According to r²SCAN, Pb2S3Sn (100) in Immm, orthorhombic (8.3 Å thick film) (remark: doubtful: it includes the strain energy of another functional's geometry) has a surface formation energy of 0.21 J/m2.
At the RPBE level, the neutral Ge vacancy (V_Ge) (site 2 of 2) in Ge2HfO8Si in P2, monoclinic (supercell size: 24 atoms, reference: pure elements) (remark: doubtful: it includes the strain energy of another functional's geometry) shows a formation energy of 8.88 eV.
According to r²SCAN, CuInSTe in I212121 (remark: doubtful: it includes the strain energy of another functional's geometry) has a formation energy from the elements of -0.47 eV atom⁻¹.
According to LDA, a 2D sheet of BiSbSe3 has an E_vac − E_VBM of 5.89 eV.
At the GGA-PBE level, Br2Cs2I4Sn in I4/mmm, tetragonal (remark: without LO-TO splitting) shows an ω_max(Γ) of 184 1/cm.
According to GGA-PBEsol, AlAs4Ga4P (010) in Cm, monoclinic (6.0 Å thick film) has a mean nearest-neighbour (NN) spacing of 2.404 Å, a film thickness measured between the outermost atomic centers of 4.498 Å and a shortest interatomic distance d_min of 2.329 Å.
According to SevenNet-l3i5 (machine-learned potential), Cs2KRbS6 in Cm, monoclinic has a polycrystalline transverse sound velocity of 1.332 km/s and a θD from elastic constants of 137.3 K.
At the GGA-PBEsol level, AlN2Sc (110) in P4/mmm, tetragonal (8.6 Å thick film) shows an E_vac − E_VBM of 3.66 eV.
According to PBE+D3(BJ), a 2D sheet of monoclinic InSe (thickness of 4 layers) has a me* of 0.28 m_0.
According to SevenNet-l3i5 (machine-learned potential), a neutral C vacancy in RuC2 in Pmmn (24-atom cell, Ru-rich) has a formation energy of 2.90 eV.
At the r²SCAN level, CuAu-ordered Ga2PAs in P-4m2 shows a shear modulus (VRH average) of 52.58 GPa, an aggregate Young's modulus Y (VRH) of 129.3 GPa, a stiffness matrix element C11 of 159.0 GPa, a stiffness matrix element C12 of 25.56 GPa, a stiffness matrix element C13 of 54.94 GPa and a stiffness matrix element C33 of 129.5 GPa.
At the HSE level, NbPO5 in P4/nmm shows a calculated maximum bandgap in the neighbourhood of the Fermi energy of 4.912 eV and a calculated gap between the highest occupied and lowest unoccupied levels of 4.912 eV.
According to GGA-PBE, HfS8V2Zr in C2/m, monoclinic (remark: doubtful: it includes the strain energy of another functional's geometry) has a mixing energy relative to HfVS4 and ZrVS4 in the P2/m structure of -0.486 meV/atom.
According to PW91, CdS2Zn (10-10) in P63mc, hexagonal (3.5 Å thick film) (remark: doubtful: it includes the strain energy of another functional's geometry) has a surface formation energy of 0.34 J/m2.
According to EAM (force field), the (110) surface of L10 NiCu in P4/mmm (10.6 Å film) has a surface formation energy of 2.67 J/m2.
According to GGA-PBE, the (110) surface of CsCl-type LiPd in Pm-3m (6.2 Å film) has a DOS within ~0.2 eV of EF of 0.400 states/eV per atom.
According to PBE0@PBE, a 2D sheet of SSb4SeTe4 in Cm, monoclinic (thickness of 2 layers) (remark: doubtful) has an electron affinity χ of 4.68 eV.
According to PET-OMat-S (machine-learned potential), As2Zr (001) in Pnma, orthorhombic (18.2 Å thick film) has a surface formation energy of 1.17 J/m2.
At the HSE level, AsGa (110) (4.0 Å thick film) shows a calculated minimum direct energy gap of 2.514 eV. Experimentally, bulk AsGa (zincblende, F-43m) has a band gap of 1.4 eV.
At the GGA-PBE level, GeSi3 (100) in P2/m, monoclinic (19.2 Å film with H-terminated surfaces) shows a nucleus-to-nucleus film thickness excluding hydrogen atoms of 16.78 Å and a minimum interatomic distance excluding H atoms of 2.360 Å.
According to GGA-PBEsol, Ge4SiSn in Imm2, orthorhombic has an a of 4.088 Å, a unit cell dimension b of 4.104 Å, a cell length c of 17.33 Å, a calculated density of 4.994 g/cc, a mean nearest-neighbour (NN) spacing of 2.480 Å and a minimum interatomic distance excluding H atoms of 2.443 Å.
According to GGA-PBEsol, the (110) surface plane of O2Ti(B) in C2/m, monoclinic (3.6 Å thick film) has an electron affinity χ of 4.36 eV. Experimentally, TiO2 (phase not stated) has an electron affinity of 4.8 eV (single crystal, (110) face, derived from measured work function minus bulk Fermi level depth, UPS and conductivity).
At the r²SCAN level, C2Na2Pd (11-20) in P-3m1, trigonal (4.5 Å thick film) shows a surface formation energy of 0.47 J/m2.
At the LDA level, a neutral Ti vacancy in Be12Ti in I4/mmm (52-atom cell, Be-rich) (remark: doubtful: it includes the strain energy of another functional's geometry) shows a formation energy of 2.52 eV.
According to GGA-PBE, Ni substituting for Co (Ni_Co) in CaF2-type CoSi2 (substitution level 1/8) has a ΔE_sub of 0.07 eV.
According to r²SCAN, the (110) surface of Co in Fm-3m (8.7 Å film) has a net magnetization of 1.87 Bohr magnetons per atom.
At the GGA-PBEsol level, a 2D sheet of C shows an a of 9.833 Å and a z_max − z_min of the atomic positions of 0.000 Å.
According to GGA-PBE, AlAs4Ga4Sb (010) in Cm, monoclinic (4.1 Å thick film) has a calculated minimum direct energy gap of 1.600 eV.
According to GGA-PBE, the (110) surface of Li2CuGe in F-43m (6.4 Å film) has a WF of 3.88 eV.
According to GGA-PBEsol, CuSe2 in Pa-3 has an atomic volume of 18.5 Å³/atom. In experiments on CuSe2 (Pnnm), the volume is 19.43 Å³/atom (diffraction).
At the optB86b-vdW level, BInP2 (11-20) in R3m, rhombohedral (7.3 Å thick film) shows a calculated minimum direct energy gap of 0.850 eV.
According to GGA-PBEsol, NiSi2Ti (100) in Pmn21, orthorhombic (9.5 Å thick film) has a DOS within ~0.2 eV of EF of 0.487 states/eV per atom.